r2SCAN+D3(BJ)-ATM predicts that InTaO₄ [F4̄3m, cubic] (remark: without LO-TO splitting) has a maximum zone-center phonon frequency (no LO-TO splitting) of 1019 1/cm. Experiment gives InTaO4 (P2/c) a highest zone-centre phonon of 829 cm⁻¹ (powder, Raman scattering).